Simulation summary

- monoclinic lanthanum scandium telluride (LaSc3Te6) [P21/m]: Boltzmann equation in r²SCAN+rVV10 r2SCAN BTE coherent share of κ_lat at 300 K 10.17 %, κL anisotropy (max/min) at 300 K from the r²SCAN phonon BTE 2.25, minimum over directions of the lattice thermal conductivity κl at 300 K from r2SCAN Boltzmann transport 1.20 W/m-K, mean relative phonon linewidth at 300 K (BTE, r2SCAN) 1.75 %, orientation-averaged phonon thermal conductivity at 300 K from r²SCAN Boltzmann transport calculations 1.87 W/m-K
- hexagonal hafnium niobium indium carbide (HfNbInC) [P-6m2], spin-orbit: if heavy: the bands' velocities (r²SCAN, with PBEsol's spin-orbit correction) r2SCAN plasma energy including any spin-orbit correction 3.10 eV
- rhombohedral ZnGaPS [R3m]: DFT (r2SCAN) hydrostatic piezoelectric charge coefficient 0.4 pC/N, minimum principal converse piezoelectric coefficient d with the field along the polar axis 0.03 pC/N, largest shear component of the piezoelectric tensor dij 0.8 pC/N, maximum thickness-shear electromechanical coupling coefficient k² 0.0 %
- tetragonal Nb-W compound Nb4W5 [I4/mmm]: DFT (r2SCAN) average volume per atom 16.7 A^3/atom
- BaCrF7 [P21/c]: DFT (r2SCAN) average volume per atom 15.7 A^3/atom
- rhombohedral yttrium iridium silicide (Y2Ir3Si) [R-3m], (20-25) surface plane: DFT (r2SCAN) work function Φ 3.58 eV
- tetragonal magnesium cadmium zinc telluride (MgCd2ZnTe4) [I-4], gap: HSE06, wavelength: 248, period: 100, width: 30, height: 250: Meep, on r²SCAN with the gap of HSE06 WGP transmission T (λ = 248 nm) 20 %
- triclinic Na5Cu3HAs4O16 [P-1]: r²SCAN+U G 32 GPa, elastic modulus (E) 84 GPa
- rhombohedral terbium copper sulfide (TbCu3S3) [R-3]: DFT (r2SCAN) heat of formation -1.02 eV atom⁻¹
- orthorhombic silver cadmium gallium sulfide (AgCd2GaS4) [Pmn21], wavelength: 513, thickness: 500, diameter: 20, bias: 1.2, gap: HSE06, bands: semilocal: a photodiode's simulation (drift-diffusion, with HSE06's gap and AMSET on r²SCAN's bands) photodiode cut-off frequency 14.84 GHz, quantum efficiency under 513 nm illumination 76 %, bandwidth-efficiency product 11.27 GHz, saturation photocurrent per unit area 3883.1 A/cm²
- tetragonal silver magnesium indium telluride (AgMg2InTe4) [I-42m]: hybrid DFT (HSE06) calculated minimum vertical gap between the valence and conduction bands 2.06 eV
- monoclinic rhenium germanide (ReGe2) [C2/m]: r²SCAN, from the Fermi surface directionally averaged Drude plasma energy 1.81 eV
- orthorhombic TlMgAsO4·6H2O [Pmn21]: r²SCAN+rVV10 density 3.30 g/cm3, energy relative to the most stable decomposition products -1 meV atom⁻¹, cohesive energy of the solid 3.85 eV atom⁻¹
- Ba2CuGeSi2 [Fmmm]: DFT (PBEsol) bulk resistivity at room temperature 144.0 μΩ-cm
- (10-11)-oriented Chevrel-phase Mo3S4 surface: DFT (r2SCAN) surface formation energy 0.44 J m⁻²
- (10-10)-oriented trigonal Pd-In compound Pd2In3 surface [P-3m1]: DFT (r2SCAN) work function Φ 4.32 eV
- orthorhombic calcium rhodium oxide (CaRh2O4) [Pnma]: Boltzmann equation in r²SCAN r2SCAN BTE coherent share of κ_lat at 300 K 3.39 %, κL anisotropy (max/min) at 300 K from the r²SCAN phonon BTE 3.39, minimum over directions of the lattice thermal conductivity κl at 300 K from r2SCAN Boltzmann transport 7.41 W/m-K, mean relative phonon linewidth at 300 K (BTE, r2SCAN) 1.36 %, orientation-averaged phonon thermal conductivity at 300 K from r²SCAN Boltzmann transport calculations 14.43 W/m-K, isotropically averaged lattice contribution to the thermal conductivity for a crystallite size of 20 nm at 300 K (DFT, r2SCAN) 5.5 W/m-K
- hexagonal Ce-Cu-Zn compound CeCu2Zn3 [P6/mmm]: DFT (r2SCAN) magnetization M 0.00 Bohr magnetons per atom
- tetragonal La-Cu-Ga compound LaCu2Ga2 [I4/mmm]: DFT (r2SCAN) density 7.31 g/cm3, energy relative to the most stable decomposition products 14 meV atom⁻¹, cohesive energy of the solid 3.96 eV atom⁻¹, N(EF) 0.55 per eV per atom
- orthorhombic potassium magnesium oxide (K2MgO2) [Ibam]: DD-r²SCANH calculated bandgap 6.24 eV
- monoclinic Rb2Sb4S7 [P21/c]: hybrid DFT (HSE06) calculated minimum vertical gap between the valence and conduction bands 1.94 eV, calculated band gap with SOC 1.84 eV
- Fe8Ga2Si [C2/m], (10-1) surface: DFT (r2SCAN) work function Φ 4.20 eV
- cubic strontium rhodium phosphide (SrRhP) [P213]: DFT (r2SCAN) bulk modulus K 95 GPa
- scheelite-type BaWO4: r²SCANh calculated bandgap 6.17 eV
- cubic hafnium nickel antimonide (Hf3Ni3Sb4) [I-43d]: optB88-vdW magnetization M 0.00 Bohr magnetons per atom
- monoclinic Ca-Ga-Al compound Ca3Ga3Al [C2/m]: DFT (r2SCAN) heat of formation -0.52 eV atom⁻¹
- monoclinic scandium oxide (Sc5O7) [C2/m]: DFT (r2SCAN) λep⟨(ħω)²⟩ with the r²SCAN functional 654 meV², logarithmically averaged phonon energy ħω_log 39.8 meV
- rhombohedral CdGa4Sb4S [R3m]: DFT (r2SCAN) heat of formation -0.34 eV atom⁻¹
- rhombohedral potassium erbium telluride (KErTe2) [R-3m]: DFT (r2SCAN) average volume per atom 35.0 A^3/atom; vs observed: volume = 34.06 Å³/atom (diffraction)
- orthorhombic Cu2SiS3 [Cmc21]: B3LYP, of the electrons alone, at long wavelengths birefringence Δn 0.089, refractive index 2.511
- CuSnON [Pmc21]: hybrid DFT (HSE06) largest eigenvalue of the κl tensor at 300 K (HSE06 + BTE) 10.47 W/m-K, increase in lattice thermal conductivity on isotopic purification at 300 K (HSE06) 2.1 %
- ScRu4Ga3 [Im-3m]: DFT (r2SCAN) (remark: the magnetic order is undecided) max. atomic moment 0.22 Bohr magnetons, saturation magnetization 0.09 T, absolute value of the spin polarization at EF 16 %, energetic preference for ferromagnetism over the lowest-lying alternative ordering 2 meV per magnetic atom